Calculated properties

[SevenNet-l3i5 (machine-learned potential)] Ta5W4Co [P4/mmm]: mean atomic volume = 17 Å^3/atom
[HSEsol] TaNbCN [P6_3mc], neutral antisite Nb on the Ta sublattice (Nb_Ta), 32-atom cell: DOS near E_F (about ±0.4 eV) = 0.257 states/eV per atom
[r2SCAN] CaMgPt2Al2 [P-3m1], Zn-on-Al substitution (Zn_Al), 1 in 12: substitutional energy = 0.6 eV
[optB86b-vdW] Ru2CoNi3Al6 [P3m1], neutral antisite Al on the Ru sublattice (Al_Ru) (next to 8 Al, 3 Ni and 3 Ru), 48-atom cell: DOS near E_F (about ±0.4 eV) = 0.440 states/eV per atom
[PBEsol] Au2Ga5 [C2/c], (0 0 1) surface, 9.8 Å film: surface energy per unit area = 0.6 J m⁻²
[r2SCAN+D3(BJ)] ZrSeTe [P21/m], sheet, 1 layer: mean NN distance = 2.754 angstrom, thickness d from the bottommost to the topmost atom = 3.616 angstrom, lattice parameter along the a axis = 3.904 angstrom, length of lattice vector b = 6.745 angstrom
[r2SCAN] Sc2FeC2 [C2/m]: ΔE_f = -0.5 eV atom⁻¹
[MACE-MPA-0 (machine-learned potential)] Pt2Al3 [P-3m1], Pb-on-Al substitution (Pb_Al) (11-fold site), 1 in 27: substitutional energy = 2.6 eV
[r2SCAN+rVV10] Ti12Zn11CoN4 [R-3m]: DOS near E_F (about ±0.4 eV) = 0.686 states/eV per atom
[r2SCAN] LuAlSi [Cmcm], neutral antisite Lu on the Al sublattice (Lu_Al), 36-atom cell: average outward relaxation of the first-neighbor shell around the defect = 0.058 angstrom, max. displacement of host atoms = 0.070 angstrom
[HSEsol] Ti2GaN, slab model of the (11-20) surface, about 9 Å thick (on the ordered crystal's own axes), with Zr for the outermost Ti (remark: doubtful: this k-mesh is coarse for a metal): WF = 3.3 eV
[r2SCAN] Hf3ZrCo4Zn4 [Cm]: mean interatomic distance between zirconium and its 15 nearest neighbouring atoms = 2.958 angstrom, mean interatomic distance between hafnium and its 15 nearest neighbouring atoms = 2.954 angstrom
[PBEsol] tetragonal Cu2CdGeSe4, Cl-on-Se substitution (Cl_Se), 1 in 16 (remark: doubtful: the moment doesn't fit the electron count, so bands are partly filled on this k-mesh): theoretical widest gap in the density of states around E_F = 0.219 eV, theoretical ε(lowest unoccupied) − ε(highest occupied) = 0.000 eV [experiment: undoped Cu2CdGeSe4 (stannite, I-42m): band gap 1.29 eV (300 K, indirect)]
[PBEsol] SrNiTeO6 [P312], (11-20) surface, 5.0 Å film: ionization potential = 6.3 eV
[PET-MAD-S 1.6+D3(BJ) (machine-learned potential)] tetragonal SnTiO3: bulk modulus = 63 GPa [experiment: SnTiO3 (R-3): bulk modulus 23 GPa (synchrotron powder diffraction in a diamond anvil cell to 19 GPa)]
[r2SCAN] Y2Fe3Al [P6_3/mmc], (10-10) surface, 13.4 Å film: DOS near E_F (about ±0.2 eV) = 0.984 states/eV per atom, DOS spin polarization near E_F = -34.35 %, maximum site-projected spin moment = 2.851 μB